First-principles data

## rhombohedral AlBiO3 (space group R3c), P1 before optimization
DFT (PBEsol) results
formation energy: -2.21 eV/atom

## ordered Mg0.375Cd0.125Zn0.5O (space group Pm)
MACE-MPA-0 (machine-learned potential) results
formation energy: -1.94 eV/atom

## ordered Si0.5Sn0.5 (space group F-43m)
r2SCAN meta-GGA results
formation energy: 0.15 eV/atom

## Bi2Sb (space group C2/m)
MACE-MPA-0 (machine-learned potential) results
formation energy: 0.01 eV/atom

## Fe2Pt3Ni3 (space group Pmmm)
DFT (PBE) results
remark: doubtful: it includes the strain energy of another functional's geometry
formation energy: -0.17 eV/atom

## VSSe, freestanding sheet
DFT (PBEsol) results
remark: doubtful: it includes the strain energy of another functional's geometry
formation energy: -0.81 eV/atom

## ZnGeAl (space group P4mm)
DFT (PBEsol) results
formation energy: 0.18 eV/atom

## W2SiGe3 (space group Amm2)
DFT (PBE) results
formation energy: -0.02 eV/atom

## AlRuLa2O6 (space group P4/mmm)
DFT (PBEsol) results
formation energy: -2.78 eV/atom

## SnZrSr2O6 (space group Pmm2)
DFT (PBEsol) results
formation energy: -2.85 eV/atom

## CuSe (space group P4_2/mmc)
PBEsol+D3 results
formation energy: -0.01 eV/atom
measured: CuSe (P63/mmc): formation enthalpy = -39.6 kJ/mol (at 298 K, by calorimetry)

## CdSnSTe (space group P4/mmm)
r2SCAN meta-GGA results
formation energy: -0.33 eV/atom

## TiCaLiH6 (space group F-43m)
DFT-LDA results
remark: doubtful: it includes the strain energy of another functional's geometry
formation energy: -0.32 eV/atom

## B2NP (space group Cm)
PET-OMat-S (machine-learned potential) results
formation energy: -0.31 eV/atom

## CsInS3 (space group P21/c)
PET-OMat-S+D3(BJ) (machine-learned potential) results
formation energy: -0.83 eV/atom

## NbPO5 (space group P4/nmm), input structure in space group P4/n
DFT (PBEsol) results
formation energy: -2.56 eV/atom

## AgHg2GaO4 (space group P2/m)
MACE-MPA-0 (machine-learned potential) results
formation energy: -0.78 eV/atom

## Ni9PtFeMn (space group P3m1)
optB88-vdW results
remark: doubtful: it includes the strain energy of another functional's geometry
formation energy: -0.08 eV/atom

## TiCa3CAs2 (space group P-6m2)
r2SCAN meta-GGA results
formation energy: -0.56 eV/atom

## VTi3Si4 (space group Pmmm)
RPBE results
remark: doubtful: it includes the strain energy of another functional's geometry
formation energy: -0.41 eV/atom

## NbAsBr (space group P3m1)
rev-vdW-DF2 results
formation energy: -0.49 eV/atom

## AlSb
DFT-LDA results
formation energy: -0.20 eV/atom
measured: formation enthalpy = -12.44 kcal/mol, or -0.2697 eV/atom (sphalerite, 298 K, extrapolated from 800 K with constant ΔCp, solid-electrolyte emf)

## ordered W0.25Mo0.75Te2 (space group P-6m2)
DFT (PBE) results
remark: doubtful: it includes the strain energy of another functional's geometry
formation energy: -0.15 eV/atom

## Ge2C3 (space group R3m)
PET-MAD-S 1.6 (machine-learned potential) results
remark: doubtful: it includes the strain energy of another functional's geometry
formation energy: 0.85 eV/atom

## Ta3Ge2Si4 (space group Fmm2)
MS2 results
remark: doubtful: it includes the strain energy of another functional's geometry
formation energy: -0.27 eV/atom

## BeCo2Ti (space group Fm-3m)
DFT (PBE) results
formation energy: -0.43 eV/atom

## Mg2Zn3S4Se (space group R3m)
PET-MAD-S 1.6 (machine-learned potential) results
formation energy: -1.24 eV/atom

## TiNbAlC (space group P-3m1), P-3m1 order with 17% unlike pairs
PET-MAD-S 1.6 (machine-learned potential) results
formation energy: -0.74 eV/atom

## Ti3Bi4O12 (space group I4/mmm), relaxed from Fmmm
DFT (PBE) results
formation energy: -2.07 eV/atom

## Ge2SnSiO8 (space group Pmmm)
SevenNet-0 (machine-learned potential) results
formation energy: -1.79 eV/atom

## ordered Hf0.5Ti0.5Si2 (space group Amm2)
r2SCAN meta-GGA results
remark: doubtful: it includes the strain energy of another functional's geometry
formation energy: -0.54 eV/atom

## Mn3TiNa2O8 (space group Cc)
PBE+U results
formation energy: -2.22 eV/atom